Computed values

According to HSE06, aluminum arsenide (AlAs) has an a-axis lattice thermal conductivity at 300 K (BTE, HSE06) of 98.08 W m⁻¹ K⁻¹, a BTE-calculated LTC along the b axis at 300 K using HSE06 of 98.08 W m⁻¹ K⁻¹, a c-axis lattice thermal conductivity at 300 K from the Boltzmann transport equation with HSE06 of 98.08 W m⁻¹ K⁻¹, a Λ50 at 300 K (phonon BTE, HSE06) of 381.6 nm, a directionally averaged lattice thermal conductivity κL of the isotopically pure crystal at 300 K from the HSE06 phonon BTE of 98.08 W m⁻¹ K⁻¹ and a relative contribution of four-phonon processes to the scattering of heat-carrying modes at 300 K, from the Boltzmann transport equation with HSE06 of 17.0 %. When it is measured, the thermal conductivity is 0.91 W/(cm K) (zincblende, 300 K) and the thermal conductivity is 91 W/(m K) (300 K, handbook value). According to r²SCAN, rubidium tin oxide (Rb₂Sn₂O₃) (#166) has a crystal density of 4.65 g cm⁻³, an energy relative to competing phases of -62 meV per atom and a cohesion energy of 3.93 eV per atom. According to HSE06, Cu2ZnSiTe2Se2 (C2) has a calculated minimum direct band gap of 1.39 eV, a bandgap calculated with spin–orbit coupling (SOC) of 1.24 eV, a crystal density of 5.46 g cm⁻³ and an energy relative to competing phases of 16 meV per atom. At the Boltzmann equation in r²SCAN+U level, Cu4O3 (I41/amd) shows a proportion of κ_lat due to intermode phonon tunnelling at 300 K (Boltzmann transport, r²SCAN+U) of 2.40 % and a mean phonon Γ/ω (r2SCAN+U, 300 K) of 1.0 %. At the r²SCAN level, WZnAl2 (I-4m2) shows an enthalpy of formation of -0.12 eV per atom. At the r²SCAN level, Gd₃Pt intermetallic (#62) shows an atomic volume of 28.9 Å3/atom. At the HSE06 level, silver cadmium aluminum telluride (AgCdAlTe₃) (#8) shows a calculated minimum direct band gap of 1.33 eV. At the r²SCAN with the coupling to phonons level, PdGa intermetallic (#198) shows a linear specific heat coefficient at the r2SCAN level of 1.53 mJ/(mol K²). At the DD-RSH-CAM level, potassium sulfide (K₂S₅) (#19) shows a calculated VBM–CBM gap of 3.60 eV. At the HSE06 with spin-orbit coupling, on the junction's k-mesh level, actinium nitride (AcN) (#186) shows a calculated SOC-included band gap of the junction's host crystal of 0.83 eV. At the Boltzmann equation in r²SCAN level, calcium oxide (CaO) shows a max-to-min anisotropy ratio of the phonon thermal conductivity at 300 K from r²SCAN BTE calculations of 1.00, a worst-direction phonon thermal conductivity kph at 300 K (Boltzmann transport, r2SCAN) of 28.28 W m⁻¹ K⁻¹, a mean fractional phonon linewidth ⟨Γ/ω⟩ at T = 300 K from r²SCAN of 1.5 % and an average lattice thermal conductivity at 300 K from the Boltzmann transport equation with r2SCAN of 28.28 W m⁻¹ K⁻¹. In experiments on CaO (Fm-3m), the thermal conductivity is 30 W/(m K) (300 K). According to HSE06, barium cerium oxide (Ba₆CeO₈) (#225) has a highest Γ-point phonon frequency without LO–TO splitting (HSE06) of 529 1/cm, an IR intensity of the strongest mode (HSE06) of 4137 km/mol per formula unit, a volume-normalised total infrared band strength at the HSE06 level of 34.15 km/mol per Å³, a strongest IR line intensity normalized to the sum of all IR intensities, calculated with HSE06 of 38 % and a HSE06 frequency of the most intense IR mode of 133 1/cm. According to Boltzmann equation in r²SCAN+rVV10, with Al's mass set to 107.9, AgMg2AlTe4 (I-42m) (temperature: 300, mass of: Al, mass: 107.9) has a coherence fraction κC/(κP + κC) at 300 K from r2SCAN BTE calculations with one element's mass modified of 2.60 %, a four-phonon scattering fraction for heat-carrying modes at 300 K from the Boltzmann transport equation with r2SCAN and an altered atomic mass for one element of 24.8 %, a κ-weighted median phonon MFP at 300 K with mass substitution on one element (Boltzmann transport, r2SCAN meta-GGA) of 94.2 nm, a BTE-calculated LTC along the a axis at 300 K using r2SCAN with one element assigned a different mass of 2.69 W m⁻¹ K⁻¹, a b-direction κph at 300 K from the Peierls–Boltzmann equation at the r²SCAN level, with one element assigned a different atomic mass of 2.69 W m⁻¹ K⁻¹ and a lattice thermal conductivity along the c axis at 300 K (BTE, r2SCAN, one element's mass modified) of 2.59 W m⁻¹ K⁻¹. According to r²SCAN+rVV10, AgIn2SbTe2 (I-4m2) has a shear modulus of elasticity of 16 GPa and an elastic modulus (E) of 43 GPa. At the phonons alone in PBEsol, at 300 K level, niobium molybdenum gallium carbide (NbMoGaC) (#164) shows an electron mean free path at 300 K of 4.7 nm. At the r²SCAN+rVV10 level, the (110) surface plane of titanium tin oxide (TiSn₄O₁₀) (#113) shows an ionisation energy of 7.83 eV.